Simulation summary

* trigonal Zr$_2$SnS$_2$Se$_4$ (P3m1), ε = +2.4% along [11$\bar{2}$0], all other strain components zero: rVV10 (remark: without LO-TO splitting) maximum zone-center phonon frequency (no LO-TO splitting) 296 cm-1
* cubic cadmium(II) oxide (F$\bar{4}$3m), pressure: 3 GPa: r²SCAN (remark: without LO-TO splitting) maximum zone-center phonon frequency (no LO-TO splitting) 361 cm-1; vs measured: CdO (rocksalt, Fm-3m) at ambient pressure: highest zone-centre phonon = 262 cm⁻¹ (infrared measurements)
* AgAcPH (P4/nmm), +2.4% shear strain between [100] and [001]: GGA-PBEsol (remark: without LO-TO splitting) maximum zone-center phonon frequency (no LO-TO splitting) 917 cm-1
* tetragonal K$_2$MgGeSe$_4$ (I$\bar{4}$2m): SevenNet-0 (machine-learned potential) (remark: without LO-TO splitting) maximum zone-center phonon frequency (no LO-TO splitting) 271 cm-1